First-principles data

formula & symmetry & system & method & result & observed \\
\hline
NaO2Cl & C2/c, monoclinic & - & DFT-PBEsol & cell parameter a 6.523 Å; unit-cell edge length b 6.450 Å; c-axis length 6.447 Å; D_calc 2.496 g/cm3; mean nearest-neighbour (NN) spacing 1.783 Å; lattice parameter β (conventional cell) 117.5 degrees & b = 6.442 Å (diffraction, on the paper's own axes), density = 2.468 g/cm³ \\
Ga2BaH2 & P-3m1, trigonal & - & PBEsol+D3(BJ) & electronic density of states near the Fermi level (within about 0.2 eV) 0.049 states/eV per atom & - \\
Ag3Pt & Pm-3m, cubic & - & DFT-PBEsol & cell volume per atom 16 A^3/atom & - \\
AlGaIn2P3Sb & Cm, monoclinic & (001) plane strained biaxially by -1% & optB88-vdW & cell volume per atom 26 A^3/atom & - \\
In2Si4O11 & P-1, triclinic & - & rVV10 & shear modulus (VRH average) 25.32 GPa; Young's modulus E in the Hill approximation 67.33 GPa; Poisson's ratio (Voigt–Reuss–Hill average) 0.330 & - \\
GaPt5P & P4/mmm, tetragonal & -3% [110] uniaxial strain & hybrid DFT (HSE06) & electronic density of states near the Fermi level (within about 0.2 eV) 0.125 states/eV per atom; E_strain 16.52 meV/atom; uniaxial stress (tension positive) -12.44 GPa & - \\
MgZrPtAg & F-43m & - & DFT (LDA) & cell volume per atom 17 A^3/atom & - \\
Pd8Pt2NbTa & C2/m, monoclinic & +4.5% [100] uniaxial strain & hybrid DFT (HSE06) & calculated band gap Eg 0.0 eV & - \\